Compound, Space group, observed, Method, Remark, Net magnetic moment [μB per atom]
K3Co2F7, "I4/mmm, tetragonal", -, r2SCAN+U, -, 0.00
BaMn2SbO6, "P1, triclinic", -, r2SCAN meta-GGA, -, 0.10
Ra2MgSi2O7, P-421m, -, r2SCAN meta-GGA, -, 0.00
La4Pd3As4, Imm2, -, DFT (PBE), -, 0.00
GaAlTe3, "Cm, monoclinic", -, rev-vdW-DF2, -, 0.00
MgSc2SiO6, "P2_1/c, monoclinic", -, r2SCAN meta-GGA, -, 0.00
Zr3Nb2GaAl3, "P-3m1, trigonal", -, r2SCAN meta-GGA, the magnetic order is undecided, 0.08
Li4OsN4, "P4_2/nmc, tetragonal", -, DFT (PBE), -, 0.00
W3Te2Se4, Cmcm, -, r2SCAN+rVV10, -, 0.00
LaPdGe, "I4_1md, tetragonal", -, r2SCAN meta-GGA, -, 0.00
VMnCoGa, "F-43m, cubic", "VMnCoGa (alloy, Fm-3m): saturation moment per atom 0.0925 μB (5 K, magnetization)", DFT (PBE), -, 0.00
AgCuF3, "C2/c, monoclinic", -, r2SCAN meta-GGA, -, 0.00
Ir2BeSi, "P4/mmm, tetragonal", -, r2SCAN meta-GGA, -, 0.00
KOH·3H2O, "Amm2, orthorhombic", -, r2SCAN+rVV10, -, 0.00
La4Mg2PdAl3, Immm, -, r2SCAN meta-GGA, -, 0.00
Sr2CrO4, "Fd-3m, cubic", -, r2SCAN+U, -, 0.29